Crystal, Space group, Case, Theory, Result, experimental value
monoclinic BiSb3Se2Te4, Cm, -, MACE-MPA-0+D3(BJ) (machine-learned potential), shear modulus (Hill average) 17.82 GPa; Young's modulus (Hill average) 45.47 GPa; Poisson's ratio (Hill average) 0.276, -
rhombohedral CdCl2, R-3m, "ultrathin sheet, 1 layer", LAK, theoretical smallest direct gap 4.912 eV, "bulk CdCl2 (R-3m): band gap 6.4 eV (single crystal, near-normal-incidence reflectance)"